1. Ti3Pt (Pm-3n), +4.5% shear strain between [001] and [110]: hybrid DFT (HSE06) electronic DOS in a window of about ±0.2 eV centered on the Fermi energy 0.817 states/eV per atom, ΔE vs. the undeformed cell 4.294 meV atom⁻¹, τ_shear 2.104 GPa
2. TiSTe (C2/m): DFT (LDA) electronic DOS in a window of about ±0.2 eV centered on the Fermi energy 0.348 states/eV per atom
3. V2WC2 (R-3m): SG4 electronic DOS in a window of about ±0.2 eV centered on the Fermi energy 0.723 states/eV per atom
4. D019 Fe3Ga (P63/mmc), -1.6% biaxial strain in the (10-10) plane: MS-B86bl electronic DOS in a window of about ±0.2 eV centered on the Fermi energy 0.565 states/eV per atom, spin polarisation near the Fermi level -47.53 %, maximum local spin moment 2.328 μ_B, ΔE vs. the undeformed cell 5.933 meV atom⁻¹, avg. in-plane stress (+ = tension) -4.756 GPa [experimental value: unstrained Fe3Ga (Fm-3m): ordered moment = 1.7 μB (for Fe)]
5. SnCoLa2 (R3m): LDA (VWN) electronic DOS in a window of about ±0.2 eV centered on the Fermi energy 0.965 states/eV per atom, mean Fermi speed 2.238 10⁵ m/s
6. Ni2PdRhGe2 (P4mm): r2SCAN+rVV10 electronic DOS in a window of about ±0.2 eV centered on the Fermi energy 0.371 states/eV per atom
7. InZr2S4 (P2/m): DFT-PBEsol electronic DOS in a window of about ±0.2 eV centered on the Fermi energy 0.328 states/eV per atom, G_VRH 21.31 GPa, E_VRH 53.98 GPa, Poisson's ratio νH in the Hill approximation 0.266, longitudinal wave velocity of the polycrystalline aggregate 4.016 km/s, aggregate shear-wave velocity VS 2.266 km/s
8. PtBaTe (I41md): r2SCAN+SOC electronic DOS in a window of about ±0.2 eV centered on the Fermi energy 0.040 states/eV per atom
9. AgRhRu4 (P-6m2): MS2 electronic DOS in a window of about ±0.2 eV centered on the Fermi energy 1.027 states/eV per atom
10. AuPd2V (P4/mmm), -0.75% uniaxial deformation along [100]: DFT-PBEsol electronic DOS in a window of about ±0.2 eV centered on the Fermi energy 0.840 states/eV per atom, mean Fermi speed 4.294 10⁵ m/s, ΔE vs. the undeformed cell 0.650 meV atom⁻¹, applied uniaxial stress (σ > 0 for tension) -1.947 GPa
11. BiCoS (Pmn21): rev-vdW-DF2 electronic DOS in a window of about ±0.2 eV centered on the Fermi energy 0.465 states/eV per atom
12. Ga2CdZr (P4/mmm): DFT (r2SCAN) electronic DOS in a window of about ±0.2 eV centered on the Fermi energy 0.280 states/eV per atom, mean Fermi speed 8.062 10⁵ m/s
13. BaCa3Pd (Pm-3m): mBEEF (remark: doubtful) electronic DOS in a window of about ±0.2 eV centered on the Fermi energy 0.829 states/eV per atom
14. PtCoSi4 (P4/mmm), at p = 9 GPa: DFT (LDA) electronic DOS in a window of about ±0.2 eV centered on the Fermi energy 0.200 states/eV per atom
15. NbIr2Al (Fm-3m): hybrid DFT (HSE06) electronic DOS in a window of about ±0.2 eV centered on the Fermi energy 1.115 states/eV per atom, mean Fermi speed 2.629 10⁵ m/s
16. ordered Mg0.75Cd0.25 (Fm-3m): hybrid DFT (HSE06) electronic DOS in a window of about ±0.2 eV centered on the Fermi energy 0.376 states/eV per atom, mean Fermi speed 12.16 10⁵ m/s
17. VZr2B4 (Immm): DFT (LDA) electronic DOS in a window of about ±0.2 eV centered on the Fermi energy 0.408 states/eV per atom
18. Rh2LaBaGe2 (P4mm): HSE12s (remark: doubtful: it relaxed to a cell whose proportions differ from the given one's by over 8%) electronic DOS in a window of about ±0.2 eV centered on the Fermi energy 0.541 states/eV per atom
19. MoTa4Nb (P3m1): LDA+SOC electronic DOS in a window of about ±0.2 eV centered on the Fermi energy 1.189 states/eV per atom
20. GaAgLaCa (F-43m), keeping the CaLaCuGa lattice: PBEsol+SOC electronic DOS in a window of about ±0.2 eV centered on the Fermi energy 0.671 states/eV per atom
21. TaVSi2P2 (P4mm): WC electronic DOS in a window of about ±0.2 eV centered on the Fermi energy 0.275 states/eV per atom
22. cubic perovskite FeCaO3, keeping the SrFeO3 lattice: optB88-vdW electronic DOS in a window of about ±0.2 eV centered on the Fermi energy 0.243 states/eV per atom, spin polarisation near the Fermi level -34.16 %, maximum local spin moment 2.815 μ_B [experimental value: FeCaO3 (Pnma): ordered moment = 3.5 μB (for Fe, the larger of two Fe moments, in a spiral model, at 15 K, by neutron diffraction, on a powder)]
23. AgCo2Zr2 (Immm): hybrid DFT (HSE06) (remark: doubtful: it relaxed to a cell whose proportions differ from the given one's by over 8%) electronic DOS in a window of about ±0.2 eV centered on the Fermi energy 0.532 states/eV per atom, spin polarisation near the Fermi level -7.89 %, maximum local spin moment 1.711 μ_B
24. AlSnMn (P42/mmc): DFT (r2SCAN) electronic DOS in a window of about ±0.2 eV centered on the Fermi energy 0.412 states/eV per atom, spin polarisation near the Fermi level 15.70 %, maximum local spin moment 2.924 μ_B
25. La2SbSe (R-3m): DFT (r2SCAN) electronic DOS in a window of about ±0.2 eV centered on the Fermi energy 0.430 states/eV per atom, mean Fermi speed 5.759 10⁵ m/s, directionally averaged bare plasma frequency 3.717 eV, in-plane Drude plasma frequency 3.567 eV, ωp ∥ c 4.000 eV, orientation-averaged ρλ product 22.47 10⁻¹⁶ Ω m²
26. Ru6Nb2B (Fm-3m): WC electronic DOS in a window of about ±0.2 eV centered on the Fermi energy 0.695 states/eV per atom
27. L10 PtZn: DFT (LDA) electronic DOS in a window of about ±0.2 eV centered on the Fermi energy 0.215 states/eV per atom, mean Fermi speed 11.18 10⁵ m/s
28. AlPd2 (I4/mmm): BLYP electronic DOS in a window of about ±0.2 eV centered on the Fermi energy 0.362 states/eV per atom
29. BiTaTi2 (P4/mmm): DFT (r2SCAN) electronic DOS in a window of about ±0.2 eV centered on the Fermi energy 0.764 states/eV per atom, mean Fermi speed 3.367 10⁵ m/s
30. Zn4TaZr (F-43m): WC electronic DOS in a window of about ±0.2 eV centered on the Fermi energy 1.036 states/eV per atom
31. Zn8Mo (I4/mmm): DFT-PBEsol electronic DOS in a window of about ±0.2 eV centered on the Fermi energy 0.412 states/eV per atom, G_VRH 50.54 GPa, E_VRH 132.8 GPa, C11 186.7 GPa, C12 69.14 GPa, C13 96.47 GPa
32. ScBaSb (P4/nmm): DFT-PBEsol electronic DOS in a window of about ±0.2 eV centered on the Fermi energy 1.483 states/eV per atom, G_VRH 12.21 GPa, E_VRH 31.50 GPa, C11 56.98 GPa, C12 30.12 GPa, C13 17.52 GPa